Crystal  Symmetry  Functional  Formation energy [eV/atom]  experiment
Na2O2 (disodium peroxide)  P-62m  MACE-MPA-0 (a learned potential that was trained on PBE), at its own relaxed structure and not DFT's  -1.03  formation enthalpy = -510.9 kJ/mol (298 K)
β-NaFeO2-type lithium gallium sulfide  -  B3LYP  -1.23  -
KEuPSe4  P21/m  PBEsol  -0.98  -
GdPd3  Pm-3m  optB86b-vdW  -0.87  formation enthalpy = -319 kJ/mol (powder, direct synthesis calorimetry)
alpha-MgH2  P42/mnm  B3LYP  -0.33  formation enthalpy = -75.3 kJ/mol (rutile)
pyrite-type rhodium diselenide  -  revPBE  -0.31  -
InVO4  Cmcm  PBEsol  -2.09  -
alpha-Cd3P2  P42/nmc  OFR2  -0.10  formation enthalpy = -27.4 kcal/mol (298 K)